DFT results

crystal; space group; system; theory; remark; result; experiment
NiNaF4; P21/c; -; DFT-HSE06; -; calculated minimum direct energy gap 3.01 eV; -
AlLiH2; C2/c; -; DFT-r2SCAN; -; "crystallographic density Dx 1.06 g/cm3; energy relative to competing phases 138 meV/atom; cohesive energy (E_coh) 2.61 eV per atom"; -
OsCrSr2O6; Fm-3m; -; DFT-PBE; -; mean atomic volume 12.1 Å3/atom; -
cotunnite-type PbF2; -; -; r²SCAN+rVV10; -; E_f -2.59 eV per atom; formation enthalpy = -2.339 eV/atom (298.15 K, handbook compilation of thermochemical data)
AlIn2FeO6; P-6m2; -; r²SCAN+U; -; calculated E_gap 2.10 eV; -
RuBr2F2; Cmmm; -; DFT-HSE06; -; calculated E_gap 2.31 eV; -
ordered Ba0.5Sr0.5Cl2; Pmc21; -; r²SCAN+rVV10; -; mean atomic volume 27.2 Å3/atom; -
La4O8S2; C2; -; DFT-r2SCAN; -; E_f -3.08 eV per atom; -
LuAgSe2; R-3m; -; r²SCAN+rVV10; -; total magnetic moment per atom 0.00 μ_B/atom; -
Pt5S2Br6; Immm; -; DFT-HSE06; -; calculated E_gap 1.31 eV; -
cubic double perovskite TaCrSr2O6; -; -; DFT-r2SCAN; -; "−ΔE_rxn for CO2 uptake 1.33 eV per molecule; first-step CO2 uptake by mass 13.1 %"; -
Cu3TlS2; C2/m; -; DFT-HSE06; -; calculated minimum direct energy gap 1.36 eV; -
MoO3; Pm; gap: HSE06, wavelength: 589, thickness: 500; r²SCAN+rVV10 with independent particles and HSE06's gap, where absorption reaches 1 per μm; by direct transitions alone, 2.12 eV above the indirect gap; photon energy at which the absorption coefficient reaches 1 μm⁻¹ 3.47 eV; -
Sc5YSi4; Amm2; -; DFT-PBE; -; E_f -0.74 eV per atom; -
3R-MoSe2; R3m; -; DFT-HSE06; -; calculated E_gap 1.36 eV; MoSe2 (R3m): optical gap = 1.54 eV (nanostructure, 1 layer, photoluminescence)
Au3K2; P3121; -; DFT-r2SCAN; -; mean atomic volume 26.9 Å3/atom; Au3K2 (Immm): volume = 27.04 Å³/atom (diffraction)